First-principles data

crystal & space group & system & theory & remark & result & experiment \\
\hline
rubidium hexafluorobismuthate & No. 148 & - & SevenNet-l3i5 (machine-learned potential) & - & volume 19 Å³/atom & volume 16.93 Å³/atom (diffraction) \\
AuBiOS & Cmme & Mg substituting for Bi, 1 in 8 & HSE06 & - & substitution energy -2.2 eV & - \\
GaAl3As3Sb & Amm2 & Be substituting for Al (next to 2 As and 2 Sb), 1 in 12 & r2SCAN & - & substitution energy 0.9 eV & - \\
B2 ScZn & No. 221 & - & SevenNet-l3i5 (machine-learned potential) & - & formation energy -0.4 eV/atom & formation enthalpy -83 kJ/mol, or -0.4301 eV/atom (298 K, high-temperature direct synthesis calorimetry) \\
MnFe3Ni & No. 160 & (11-20) surface plane, 7.3 Å film & PBEsol & doubtful & magnetic moment 1.3 μB/atom & - \\
Sr2Rh4Sn3Sb & C222 & - & MS-PBEl & - & density of states within about 0.4 eV of the Fermi level 0.547 states/eV per atom & - \\
La4AsTe3 & No. 166 & (10-10) surface plane, 5.1 Å film & r2SCAN & - & surface energy 0.8 J/m2 & - \\
WTi2VC4 & No. 160 & - & SOGGA & - & calculated band gap 0.0 eV & - \\
Y4PdS2 & No. 63 & point defect V_Pd[0], 28-atom cell & PBEsol & doubtful: it relaxed to a cell whose proportions differ from the given one's by over 8% & density of states within about 0.4 eV of the Fermi level 0.741 states/eV per atom & - \\
Ca3LaNi8 & No. 160 & - & HSE06 & - & density of states within about 0.4 eV of the Fermi level 0.477 states/eV per atom & - \\
MgMoN2 & No. 194 & point defect Hf_Mo, 1 in 8 & AM05 & - & calculated gap between filled and empty levels 0.000 eV & - \\
Cu2Cr3AsS8 & No. 166 & point defect H_i[0], 28-atom cell & r2SCAN & - & largest shift of a host atom 0.372 Å & - \\